Simulation summary

With DFT-PBEsol, we obtain for HfLiNO (Pmmn) a volume of 10 Å3/atom. Experiment gives InP (F-43m) a highest zone-centre phonon of 304 cm⁻¹ (at room temperature, by Raman scattering, on a single crystal). With DFT-r2SCAN, we obtain for InP (indium phosphide) (+0.8% [110] uniaxial strain) (remark: without LO-TO splitting) an ω_max(Γ) of 296 1/cm. With r²SCAN+rVV10+SOC, we obtain for Ge₆STe₅ (P-3m1) a volume of 25 Å3/atom. With HSE12, we obtain for In₃V₂ (C2/m) (remark: without LO-TO splitting) an ω_max(Γ) of 337 1/cm.